{"compound": "Pt4GeSi3", "space_group": "Pm", "system": "-1.2% biaxial strain in the (100) plane", "method": "PET-OMat-S (machine-learned potential)", "mean atomic volume [Å³/atom]": 16}
{"compound": "Ga3N2As", "space_group": "I-4m2", "system": "-4.5% (100) biaxial strain", "method": "PET-OMAD-S (machine-learned potential)", "mean atomic volume [Å³/atom]": 14}
{"compound": "wurtzite InN", "space_group": "P63mc", "system": "-2.25% biaxial strain in the (11-20) plane", "method": "PBEsol", "mean atomic volume [Å³/atom]": 15, "experiment": "unstrained InN (P63mc): volume 15.39 Å³/atom (diffraction)"}
{"compound": "RuRhCo2", "space_group": "C2/m", "method": "PBE", "mean atomic volume [Å³/atom]": 13}
{"compound": "MnCd3As2I2", "space_group": "P3m1", "system": "uniaxially strained by +2% along [1-100]", "method": "MACE-MPA-0 (machine-learned potential)", "mean atomic volume [Å³/atom]": 34}
{"compound": "SnZrS2Se2", "space_group": "Pm", "system": "+1.2% (100) biaxial strain", "method": "PBE+D3(BJ)", "mean atomic volume [Å³/atom]": 24}
{"compound": "Ag3Al", "space_group": "Pm-3m", "method": "PET-OMat-S (machine-learned potential)", "mean atomic volume [Å³/atom]": 17}
{"compound": "LuLaO3", "space_group": "P3m1", "system": "8 GPa", "method": "PBE+D3(BJ)", "mean atomic volume [Å³/atom]": 13}
{"compound": "SnTiSr2O6", "space_group": "I4/m", "system": "uniaxially strained by +2% along [110]", "method": "vdW-DF-C09", "mean atomic volume [Å³/atom]": 13}
{"compound": "PdPtSe4", "space_group": "P21/c", "system": "2 GPa", "method": "rev-vdW-DF2", "mean atomic volume [Å³/atom]": 20}
{"compound": "RbHgF3", "space_group": "Pm-3m", "system": "+1% biaxial strain in the (001) plane", "method": "PBE", "mean atomic volume [Å³/atom]": 20, "experiment": "unstrained RbHgF3 (Pm-3m): volume 17.86 Å³/atom (diffraction)"}
{"compound": "Sc4AlN5", "space_group": "C2/m", "method": "r2SCAN", "mean atomic volume [Å³/atom]": 11}
{"compound": "Ni3Pt3RuMn", "space_group": "P4mm", "system": "+1% (001) biaxial strain", "method": "PBE", "mean atomic volume [Å³/atom]": 14}
{"compound": "ordered ZnS0.8Se0.2", "space_group": "R3m", "system": "uniaxially strained by -2.25% along [11-20]", "method": "Stillinger-Weber (force field)", "mean atomic volume [Å³/atom]": 20}
{"compound": "BP", "space_group": "P63/mmc", "method": "rev-vdW-DF2", "mean atomic volume [Å³/atom]": 16, "experiment": "BP (F-43m): volume 11.68 Å³/atom (diffraction)"}
{"compound": "magnetite (Fe3O4)", "space_group": "Fd-3m", "method": "SevenNet-0 (machine-learned potential)", "remark": "not the ground state", "mean atomic volume [Å³/atom]": 11, "experiment": "volume 10.56 Å³/atom (diffraction)"}
{"compound": "Ge2Si9C", "space_group": "P3m1", "system": "+0.8% (0001) biaxial strain", "method": "PBEsol", "mean atomic volume [Å³/atom]": 19}
{"compound": "Cs2O", "space_group": "R-3m", "system": "-3% (0001) biaxial strain", "method": "PET-OMat-S (machine-learned potential)", "mean atomic volume [Å³/atom]": 38, "experiment": "unstrained Cs2O (R-3m): volume 33.10 Å³/atom (diffraction)"}
{"compound": "ordered Ge1.5Sn1.5N4", "space_group": "Pm", "method": "PET-OMat-S (machine-learned potential)", "mean atomic volume [Å³/atom]": 15}
{"compound": "Mo6C5", "space_group": "C2/m", "system": "+1.6% (001) biaxial strain", "method": "LAK", "mean atomic volume [Å³/atom]": 12}
{"compound": "Mo2W2Se3Te5", "space_group": "Pm", "method": "PBE+D3(BJ)", "mean atomic volume [Å³/atom]": 23}
{"compound": "Ti2SSe3", "space_group": "P3m1", "method": "optB88-vdW", "mean atomic volume [Å³/atom]": 22}
{"compound": "β-LiAl", "space_group": "Fd-3m", "system": "+2% biaxial strain in the (111) plane", "method": "MACE-MPA-0 (machine-learned potential)", "mean atomic volume [Å³/atom]": 17}
{"compound": "Sc2AgNaTe4", "space_group": "P4/mmm", "method": "PET-OMAD-S (machine-learned potential)", "mean atomic volume [Å³/atom]": 26}